HSE06@PBE run on Zr2SnGeSi2N8 in Pm finished: computed Eg = 3.15 eV
PBE run on BaCr₂As₂(101) surface in I4/mmm, 11.8 Å thick layer (remark: not the ground state) finished: work function φ = 3.94 eV
PBEsol run on K₅Cl₄I in C2/m, V_Cl⁰ (site 2 of 2), 30-site supercell finished: maximum spin magnetic moment on a single atom = 0.010 μB
PBEsol run on Ta (tantalum metal) in Im-3m, (111) face, 4.7 Å thick layer finished: work function φ = 3.81 eV [experimental value: work function = 4 eV (bcc, single crystal, (111) face, thermionic emission)]
SevenNet-0 (machine-learned potential) run on VRuO₄ in P2₁/c finished: lowest Γ-point phonon frequency excluding acoustic modes (imaginary reported as negative) = 85.86 cm-1
PBEsol run on InAlAsP in Cm finished: enthalpy of formation = -0.33 eV/atom
PBEsol run on MgZn₃S₄(11-20) surface in P3m1, 5.7 Å thick layer finished: electron affinity χ = 3.33 eV
PBEsol run on HfMoAs4 in Cm finished: lowest Γ-point phonon frequency excluding acoustic modes (imaginary reported as negative) = 115.1 cm-1
PBEsol run on GeSiO₄ in Cmmm, V_Si⁰, 24-site supercell (remark: doubtful: the moment doesn't fit the electron count, so bands are partly filled on this k-mesh) finished: total spin moment ms of the cell = 3.656 μB, maximum spin magnetic moment on a single atom = 0.416 μB
PBE+D3(BJ) run on Sb2Se2Te in R-3m finished: average volume per atom = 27.7 A^3/atom [experimental value: Sb2Se2Te (R3m): volume = 28.79 Å³/atom (diffraction)]
r2SCAN run on AgAlAs₂P₂ in C2 finished: computed largest energy gap near the Fermi level = 1.190 eV, computed highest occupied to lowest unoccupied eigenvalue gap = 1.190 eV
PBE run on LaPd₂Si₂(100) surface in I4/mmm, 8.6 Å thick layer finished: electronic density of states near the Fermi level (within about 0.2 eV) = 0.647 states/eV per atom